Simulation summary

Q: What does rVV10 give for β-KrF2 (#136) (at p = 2 GPa)?
A: The volume is 18.1 Å³ per atom.

Task: estimate the r2SCAN result for orthorhombic Ga2AlN2P (#44).
Answer: volume 13.7 Å³ per atom

Task: estimate the Hartree-Fock result for monoclinic TaNbAsP (#7) (ε_biax = +0.5% in the (010) plane).
Answer: volume 17.3 Å³ per atom

Q: What does MS-PBEl give for monoclinic Na2AcYS4 (#10) (at p = 1.5 GPa)?
A: The volume is 24.6 Å³ per atom.

Q: What does HISS give for monoclinic Rb4SnGe3Sb2Bi2 (#8)?
A: The volume is 36.0 Å³ per atom.

Q: What does PET-OMAD-S (machine-learned potential) give for Ca2AuSb (Fm-3m)?
A: The volume is 25.2 Å³ per atom.

Task: estimate the BEEF-vdW result for Rh3NiAl4 (P4/mmm).
Answer: volume 13.3 Å³ per atom

Task: estimate the LDA result for Mg2CuInS4 (I-42m).
Answer: volume 21.0 Å³ per atom

Q: What does SOGGA11 give for orthorhombic CaAlGaSe4 (#40)?
A: The volume is 25.6 Å³ per atom.

Q: What does LDA give for trigonal KSrRhF6 (#149) (ε_biax = +1% in the (11-20) plane)?
A: The volume is 15.6 Å³ per atom.

Task: estimate the PBEsol result for SrPtO3 (Imma) (+2% biaxial strain in the (100) plane).
Answer: volume 12.6 Å³ per atom

Task: estimate the HSE06 result for Fe4Ag5 (I4/mmm) (remark: doubtful: it relaxed to a cell whose proportions differ from the given one's by over 8%).
Answer: volume 16.0 Å³ per atom

Task: estimate the HSE06 result for KNaAsH (P3m1).
Answer: volume 24.9 Å³ per atom

Q: What does SevenNet-0 (machine-learned potential) give for LiBiS2 (R-3m) (-0.75% biaxial strain in the (0001) plane)?
A: The volume is 21.6 Å³ per atom.

Task: estimate the PBEsol result for trigonal RbPtO6Cl (#149) (-1% [0001] uniaxial strain).
Answer: volume 14.4 Å³ per atom

Task: estimate the PET-MAD-S 1.6 (machine-learned potential) result for CuAg2In (I4/mmm).
Answer: volume 16.9 Å³ per atom

Task: estimate the SG4 result for orthorhombic Sc3B4 (#71).
Answer: volume 11.7 Å³ per atom

Q: What does PET-OMat-S (machine-learned potential) give for Pt2Pd2Mg (Immm)?
A: The volume is 15.6 Å³ per atom.

Task: estimate the r²SCAN+rVV10 result for WCo3Al2 (P4/mmm) (+0.75% biaxial strain in the (001) plane).
Answer: volume 11.8 Å³ per atom

Q: What does LDA give for trigonal SnS (#156) (ε_biax = +0.75% in the (0001) plane) (remark: doubtful: it relaxed to a cell whose proportions differ from the given one's by over 8%)?
A: The volume is 24.5 Å³ per atom.
Experiment gives unstrained SnS (Pnma) a volume of 24.54 Å³/atom (diffraction).

Q: What does PBEsol give for tetragonal CsKRb2Mg4P4 (#107) (ε_biax = -1% in the (100) plane)?
A: The volume is 25.9 Å³ per atom.

Q: What does HSE06 give for tetragonal GaAl4N2P3 (#119)?
A: The volume is 15.7 Å³ per atom.

Q: What does r2SCAN give for tetragonal YScIn2N4 (#123) (ε_biax = +3.6% in the (001) plane)?
A: The volume is 13.5 Å³ per atom.

Q: What does rVV10 give for monoclinic Ga2Se5 (#12)?
A: The volume is 25.8 Å³ per atom.

Q: What does r2SCAN give for monoclinic WB (#11)?
A: The volume is 10.3 Å³ per atom.
In experiments on WB (I41/amd), the volume is 10.27 Å³/atom (diffraction).

Task: estimate the HISS result for monoclinic Al4SbAs3 (#4).
Answer: volume 22.2 Å³ per atom

Q: What does vdW-DF-cx give for Cu2Si (Immm)?
A: The volume is 12.1 Å³ per atom.

Task: estimate the PBEsol result for orthorhombic HfO2 (#61).
Answer: volume 13.0 Å³ per atom
In experiments on it, the volume is 11.04 Å³/atom (diffraction).

Q: What does SevenNet-l3i5 (machine-learned potential) give for cubic Cu2AlSi (#225)?
A: The volume is 13.0 Å³ per atom.

Task: estimate the r²SCAN+D3(BJ) result for KSi (P3m1).
Answer: volume 33.4 Å³ per atom
In experiments on KSi (P-43n), the volume is 31.40 Å³/atom (293 K, diffraction).

Q: What does r2SCAN give for rhombohedral GeSi3 (#148) (+0.5% [0001] uniaxial strain)?
A: The volume is 19.0 Å³ per atom.

Task: estimate the SevenNet-0 (machine-learned potential) result for rhombohedral VNbMoP3 (#146) (ε_biax = +0.8% in the (0001) plane).
Answer: volume 14.9 Å³ per atom